compound, symmetry, system, theory, remark, result, observed
ordered SnS0.5Te0.5, P4/mmm, at 1 GPa, RPBE, -, lowest optical phonon at the zone centre (negative if imaginary) -118.5 cm⁻¹, -
ordered YCo4Ga0.5Al0.5, Cmmm, -, PET-OMat-S (machine-learned potential), -, lowest optical phonon at the zone centre (negative if imaginary) 74.95 cm⁻¹, -
PbGe7, P3m1, -, PBEsol, -, lowest optical phonon at the zone centre (negative if imaginary) 28.80 cm⁻¹, -
ZnTiO3, Pna21, -1.5% biaxial strain in the (001) plane, rigid-ion Morse (force field), doubtful, lowest optical phonon at the zone centre (negative if imaginary) 65.41 cm⁻¹, -
lithium aluminum ditelluride, R3m, -, MACE-MPA-0 (machine-learned potential), -, lowest optical phonon at the zone centre (negative if imaginary) 38.18 cm⁻¹, -
zinc silicon nitride, R3m, "biaxial ε_∥ = -1.6%, (0001) plane", PBE, -, lowest optical phonon at the zone centre (negative if imaginary) 161.6 cm⁻¹, -
CsCl-type ruthenium monosilicide, Pm-3m, "uniaxially strained by -4.5% along [001], zero transverse strain", PBEsol, -, lowest optical phonon at the zone centre (negative if imaginary) 278.1 cm⁻¹, -
Ga2AlPAs2, Imm2, -, PBE, -, lowest optical phonon at the zone centre (negative if imaginary) 79.49 cm⁻¹, -
SnSi2, I-4m2, +0.8% biaxial strain in the (110) plane, PBEsol, -, lowest optical phonon at the zone centre (negative if imaginary) 61.54 cm⁻¹, -
wurtzite GaP, P63mc, -, GFN1-xTB (tight binding), -, lowest optical phonon at the zone centre (negative if imaginary) 71.61 cm⁻¹, -
ordered Sn1.5Ge0.5SiN4, C2, -, PET-OMAD-S (machine-learned potential), -, lowest optical phonon at the zone centre (negative if imaginary) 79.77 cm⁻¹, -
B3AlIn2N6, P31m, -, PET-OMat-S (machine-learned potential), -, lowest optical phonon at the zone centre (negative if imaginary) -150.3 cm⁻¹, -
Heusler Ni2MnSn, -, -, PET-OMat-S (machine-learned potential), -, lowest optical phonon at the zone centre (negative if imaginary) 135.0 cm⁻¹, -
ordered LiTa0.5Nb0.5O3, P4/mmm, -, PBE, -, lowest optical phonon at the zone centre (negative if imaginary) -237.8 cm⁻¹; mean electronic relative permittivity 5.685; long-wavelength refractive index (mean over directions) 2.384; birefringence (extraordinary less ordinary index) -0.002, -
GaY3N4, P-43m, -, PBEsol, -, lowest optical phonon at the zone centre (negative if imaginary) 142.2 cm⁻¹, -
Ba2H3NO6, P-62m, "+2% uniaxial strain along [0001], other dimensions held", PBEsol, -, lowest optical phonon at the zone centre (negative if imaginary) -42.26 cm⁻¹; mean electronic relative permittivity 2.954; long-wavelength refractive index (mean over directions) 1.719; birefringence (extraordinary less ordinary index) -0.046, "unstrained Ba2H3NO6 (P-62m): size of the birefringence = 0.08 (at 589.6 nm, retardation in a polarizing microscope)"
ordered CdS0.5Se0.25Te0.25, P4mm, -, optB88-vdW, -, lowest optical phonon at the zone centre (negative if imaginary) 23.89 cm⁻¹, -
ε-indium(II) selenide, -, "(0001) in-plane biaxial strain of -2.4%, no out-of-plane cell relaxation", LDA, -, lowest optical phonon at the zone centre (negative if imaginary) 20.68 cm⁻¹, -
cubic perovskite SrNbO3, -, -, PBE, -, lowest optical phonon at the zone centre (negative if imaginary) 84.94 cm⁻¹, -
alpha-lithium aluminium oxide, R-3m, "biaxial ε_∥ = +2.4%, (0001) plane", PBEsol, -, lowest optical phonon at the zone centre (negative if imaginary) 235.4 cm⁻¹; mean electronic relative permittivity 3.157; long-wavelength refractive index (mean over directions) 1.777; birefringence (extraordinary less ordinary index) -0.071, "unstrained LiAlO2 (phase not stated): refractive index = 1.606 (at 589 nm, along c)"
ordered GaP0.2As0.4Sb0.4, Cm, -, MACE-MPA-0 (machine-learned potential), -, lowest optical phonon at the zone centre (negative if imaginary) 50.07 cm⁻¹, -
GePN3, Amm2, -, PBE, -, lowest optical phonon at the zone centre (negative if imaginary) -47.47 cm⁻¹, -
LaLuAl2O6, Imm2, -, MACE-MPA-0 (machine-learned potential), -, lowest optical phonon at the zone centre (negative if imaginary) -53.25 cm⁻¹, -
ZrSiC2, R3m, "biaxial ε_∥ = +4.5%, (0001) plane", PBE, -, lowest optical phonon at the zone centre (negative if imaginary) 153.4 cm⁻¹, -